First-principles data

crystal; symmetry; case; observed; functional; remark; result
Eu₆Pd₆Si₁₇; I4̄2m; -; -; PBE+U; -; maximum spin magnetic moment on a single atom 6.680 μ_B
WTe₂ (tungsten ditelluride); Pmn2₁; applied [010]–[100] shear of +2.25%; -; r²SCAN+D3(BJ); -; D(E) averaged from about 0.4 eV below to about 0.4 eV above E_F 0.245 states/eV per atom
tetragonal lanthanum dicarbide; I4/mmm; -; -; vdW-DF-cx; -; "D(E) averaged from about 0.2 eV below to about 0.2 eV above E_F 0.321 states/eV per atom; Fermi velocity averaged over the Fermi surface 7.654 10⁵ m/s"
In₃GaNSb₃; Pmm2; -; -; PBE; -; V/N 28.7 A^3/atom
PtPdSi₂; Pmc2₁; under biaxial strain of +1.2% in the (010) plane; -; r²SCAN; -; "maximum first-shell Si–neighbour separation r_max 2.859 Å; ε_⊥ (normal to the (010) plane) -1.135 %"
CoPdSi₂; P2₁; [100] axis strained uniaxially by -1.2%; -; r²SCAN; -; "D(E) averaged from about 0.2 eV below to about 0.2 eV above E_F 0.400 states/eV per atom; strain energy E_s 0.777 meV/atom; uniaxial stress (tension positive) -1.730 GPa"
ZnGeN₂ (zinc germanium nitride); P6̄m2; -; ZnGeN2 (Pna21): volume 11.40 Å³/atom (diffraction); PBE+D3(BJ); -; V/N 12.8 A^3/atom
matlockite-type BaFCl; -; under an applied pressure of 2 GPa; BaFCl (P4/nmm) at ambient pressure: volume 23.56 Å³/atom (diffraction); PBEsol+D3; -; V/N 21.5 A^3/atom
Al₄PAs₃; Amm2; -; -; PBE; -; energy difference ΔE with respect to the Cm arrangement having 42% dissimilar-atom pairs 1.623 meV/atom
TaZrN₂; P3m1; -; -; MACE-MPA-0 (machine-learned potential); doubtful: it relaxed to a cell whose proportions differ from the given one's by over 8%; "shear modulus (VRH average) 31.73 GPa; aggregate Young's modulus Y (VRH) 89.74 GPa; elastic stiffness constant C11 223.7 GPa; elastic stiffness constant C12 148.1 GPa; elastic stiffness constant C13 162.7 GPa; elastic stiffness constant C33 182.7 GPa"
Pb₂SnNb₃O₉; P3̄m1; -; -; LAK; -; D(E) averaged from about 0.4 eV below to about 0.4 eV above E_F 0.357 states/eV per atom
Fe; I4/mmm; -1% biaxial strain in the (001) plane; -; EAM (force field); doubtful; "strain energy E_s 0.575 meV/atom; average in-plane normal stress (+ tensile, − compressive) -0.824 GPa"